{"compound": "cubic Li2S", "method": "MACE-MPA-0 (machine-learned potential)", "mean atomic volume [Å^3/atom]": 15.7, "experiment": "volume 15.62 Å³/atom (diffraction)"}
{"compound": "Cu1 Ir1 Sr1 Zn1", "space_group": "R3m, No. 160", "system": "(11-20)-oriented surface, t_film = 8.6 Å", "method": "optB88-vdW", "theoretical Eg [eV]": 0.00}
{"compound": "Ge2 Mn1 V1 Zr2", "space_group": "P-4m2, No. 115", "system": "(001)-oriented surface, t_film = 14.1 Å", "method": "PBEsol", "net spin moment [μ_B/atom]": 0.31}
{"compound": "Al2 Cu1 Pd1", "space_group": "P4/mmm, No. 123", "system": "Cu-site Co, 1 out of 8", "method": "HSE06", "remark": "doubtful: it includes the strain energy of another functional's geometry", "substitution energy E_sub [eV]": 0.11}
{"compound": "BaPtGe3", "space_group": "I4mm", "system": "(100) surface, 9.1 Å film", "method": "PBEsol", "workfunction [eV]": 3.84}
{"compound": "Cr1 Pd6 Sn1", "space_group": "P4/mmm, No. 123", "system": "neutral Pd on the Cr site, 32-atom host supercell", "method": "r2SCAN", "density of states within about 0.4 eV of the Fermi energy [states/eV per atom]": 0.933, "spin polarisation in the vicinity of the Fermi level [%]": 25.76, "net spin magnetisation per cell [μB]": 10.3, "maximum spin magnetic moment on a single atom [μB]": 3.527}
{"compound": "La1 Se1 Te1 Tl1", "space_group": "R3m, No. 160", "system": "Te-site S, 14.3% S doping", "method": "HSE06", "theoretical widest band gap in the vicinity of the Fermi level [eV]": 2.002, "theoretical E_gap (HOMO-LUMO) [eV]": 2.002}
{"compound": "In2Ga3P2As3", "space_group": "Cm", "system": "Zn substituting for In (next to 3 As and 1 P), 1 in 6", "method": "HSE06", "theoretical widest band gap in the vicinity of the Fermi level [eV]": 0.892, "theoretical E_gap (HOMO-LUMO) [eV]": 0.000}
{"compound": "Br2 Cl4 Cs2 Ir1", "space_group": "I4/mmm, No. 139", "method": "SCAN+rVV10", "remark": "doubtful: it includes the strain energy of another functional's geometry", "formation enthalpy [eV/atom]": -1.44}
{"compound": "orthorhombic CrB", "system": "(100)-oriented surface, t_film = 8.7 Å", "method": "HISS", "density of states within about 0.2 eV of the Fermi energy [states/eV per atom]": 0.424}
{"compound": "Bi2 Ca2 S1 Sr2", "space_group": "I4/mmm, No. 139", "method": "PET-MAD-S 1.6 (machine-learned potential)", "remark": "without LO-TO splitting", "highest-frequency Γ mode without LO–TO splitting [1/cm]": 380}
{"compound": "Mg4 Y5 Zn1", "space_group": "P4/mmm, No. 123", "method": "HSE06", "C33 [GPa]": 58.62, "C44 [GPa]": 47.41, "Poisson's ratio (Voigt–Reuss–Hill average)": 0.240}
{"compound": "Ir4CoAl5", "space_group": "P4/mmm", "method": "LDA", "net spin moment [μ_B/atom]": 0.00}
{"compound": "As1 N1 V3", "space_group": "Cmcm, No. 63", "system": "(110)-oriented surface, t_film = 11.7 Å", "method": "HSEsol", "workfunction [eV]": 3.90}
{"compound": "Ge1 Hf1 Mo1", "space_group": "Pnma, No. 62", "system": "(100)-oriented surface, t_film = 13.9 Å", "method": "SevenNet-0 (machine-learned potential)", "surface energy γ [J m-2]": 2.31}
{"compound": "SrPtAgGa2", "space_group": "Cmme", "system": "Li substituting for Ag, 1 in 6", "method": "r2SCAN", "density of states within about 0.4 eV of the Fermi energy [states/eV per atom]": 0.507}
{"compound": "Ga1 Pt1 Rh2 Sc4", "space_group": "R-3m, No. 166", "system": "neutral missing Sc atom (14-fold site), pure-element reservoirs, 32-atom supercell", "method": "PBEsol", "formation enthalpy [eV]": 1.78}
{"compound": "C1 Hf2 N4", "space_group": "P-3m1, No. 164", "system": "(11-20)-oriented surface, t_film = 3.5 Å", "method": "PBEsol", "EA [eV]": 3.30}
{"compound": "Ge1 Mn1 Zr1", "space_group": "Pnma, No. 62", "system": "(010)-oriented surface, t_film = 3.7 Å", "method": "SCAN+rVV10", "workfunction [eV]": 4.09}
{"compound": "TeO2", "space_group": "Fdd2", "system": "(010) surface, 10.6 Å film", "method": "HSEsol+SOC", "theoretical Eg [eV]": 4.38, "experiment": "bulk TeO2 (amorphous): optical gap 3.44 eV"}
{"compound": "In3 Se4", "system": "neutral missing In atom (6-fold site) in a sheet, 28-atom host supercell", "method": "SCAN+rVV10", "density of states within about 0.4 eV of the Fermi energy [states/eV per atom]": 0.077}
{"compound": "Hf5 N7 Zr2", "space_group": "I4/mmm, No. 139", "system": "Hf-site Pb (site 1 of 3), 10% Pb doping", "method": "PBEsol", "density of states within about 0.4 eV of the Fermi energy [states/eV per atom]": 0.308}
{"compound": "B7 Ga1 Nb6 Ti2", "space_group": "Cm, No. 8", "system": "well-separated dopants", "method": "r²SCAN+rVV10", "density of states within about 0.4 eV of the Fermi energy [states/eV per atom]": 0.286, "pair interaction energy E_int (negative values indicate attraction) [eV]": 0.028}
{"compound": "O5 Sr1 V2", "space_group": "P21/m, No. 11", "system": "Sr-site Rb, 1 out of 4", "method": "PBEsol+DMFT", "largest lasting magnetic moment of any d shell in the paramagnetic regime [μB]": 0.999, "largest equal-time local magnetic moment of any d shell [μB]": 1.591}